Calculated properties

Cs2Pb2Cl3I3 [P-4m2] | DFT (PBE) | directional harmonic mean hole mass ⟨1/m_h*⟩⁻¹ 0.267 m₀
monoclinic Mg6GeZnSe8 [C2/m, No. 12] | DFT (PBE) | average Ge-site bond length (6 nearest neighbors) 2.805 Å
monoclinic Ni2Fe3 [C2/m, No. 12], +2.4% biaxial strain in the (100) plane | DFT (PBEsol) | atomic volume 11 Å3/atom
monoclinic ordered Ta0.25Nb0.75As0.5P0.5 [Cm, No. 8] | DFT (PBE) (remark: without LO-TO splitting) | top zone-centre optical mode 378 1/cm
tetragonal Ni6FeMn [P4/mmm, No. 123] | DFT-LDA (remark: doubtful: it includes the strain energy of another functional's geometry) | formation energy per atom 0.0 eV atom⁻¹
tetragonal ordered Hf0.5Ti0.5O2 [I-4m2, No. 119] | DFT (PBE) | computed E_g 2.2 eV; vs experimental value: Hf0.5Ti0.5O2 (orthorhombic, Pbcn): optical gap 3.42 eV (film, as deposited, indirect allowed transition, XPS Hf:Ti 0.48:0.52, optical absorption)
tetragonal NiCoPt2 [I-4m2, No. 119], on the lattice of Fe2CoNi | DFT (PBEsol) | average nearest-neighbor distance ⟨d_NN⟩ 2.452 Å | average Pt-site bond length (12 nearest neighbors) 2.483 Å
BaPb2Sn3O9 [P4/mmm] | MACE-MPA-0 (machine-learned potential) (remark: without LO-TO splitting) | top zone-centre optical mode 681 1/cm
rhombohedral Zr2BiNaO6 [R3, No. 146] | DFT (PBEsol) (remark: without LO-TO splitting) | top zone-centre optical mode 762 1/cm
Si5C4Ge [R3m] | rev-vdW-DF2 | atomic volume 13 Å3/atom
orthorhombic Ca3SiS [Imma, No. 74] | WC | computed E_g 0.6 eV
trigonal ordered Hg0.25Zn0.75S [P3m1, No. 156] | Stillinger-Weber (force field) | bulk modulus K 83 GPa
hexagonal Mo2NbCN2 [P-6m2, No. 187], +0.5% biaxial strain in the (11-20) plane | DFT (PBEsol) | cell parameter a 2.904 Å | unit cell dimension c 8.489 Å | ρ 8.735 g/cm^3 | average nearest-neighbor distance ⟨d_NN⟩ 2.183 Å | min. Mo–1NN distance 2.177 Å | largest Mo–ligand distance in the first coordination shell 2.183 Å
KYTi2O6 [P4/mmm], at 6 GPa | DFT (PBE) | cell parameter a 3.855 Å | unit cell dimension c 7.702 Å | ρ 4.638 g/cm^3 | average nearest-neighbor distance ⟨d_NN⟩ 2.074 Å | min. Ti–1NN distance 1.911 Å | largest Ti–ligand distance in the first coordination shell 1.943 Å
orthorhombic Sn2PbSrO6 [Pmm2, No. 25] | rSCAN | computed E_g 1.4 eV
orthorhombic VTaO5 [Cmmm, No. 65] | r2SCAN meta-GGA | ρ 4.329 g/cm^3 | average nearest-neighbor distance ⟨d_NN⟩ 1.827 Å | cell parameter a 7.278 Å | cell parameter along the b axis 9.161 Å | unit cell dimension c 7.177 Å | average V-site bond length (5 nearest neighbors) 1.827 Å
cubic Au [Fm-3m, No. 225], -0.8% uniaxial strain along [001] | EAM (force field) | strain energy 0.141 meV atom⁻¹ | uniaxial stress σ (positive in tension) -0.314 GPa
rhombohedral NiCoSi4 [R-3m, No. 166], -0.75% uniaxial strain along [0001] | PET-OMAD-S (machine-learned potential) | atomic volume 13 Å3/atom
rutile SnO2 [P42/mnm], +3% biaxial strain in the (001) plane | DFT-LDA | atomic volume 12 Å3/atom; vs experimental value: unstrained SnO2 (P42/mnm): volume 11.92 Å³/atom (diffraction)
NaLuTi2O6 [Amm2], at 2.5 GPa | HSE06 hybrid DFT | computed E_g (direct) 4.472 eV
ScAuGe [P4222] | DFT (PBEsol) | near-Fermi-level density of states (DOS, window half-width ≈ 0.4 eV) 0.675 states/eV per atom | energy relative to the F-43m ordering 419.0 meV atom⁻¹
matlockite (PbFCl) [P4/nmm], -2.25% biaxial strain in the (001) plane, other dimensions held | DFT (PBEsol) | strain energy 9.908 meV atom⁻¹ | mean in-plane stress σ_∥ (positive = tensile) -3.436 GPa
tetragonal Zr2YKO6 [P4/mmm, No. 123] | MACE-MPA-0 (machine-learned potential) | formation energy per atom -3.2 eV atom⁻¹
trigonal WTaCN [P3m1, No. 156] | DFT (PBE) | near-Fermi-level density of states (DOS, window half-width ≈ 0.2 eV) 0.224 states/eV per atom | average v_F 4.391 10⁵ m/s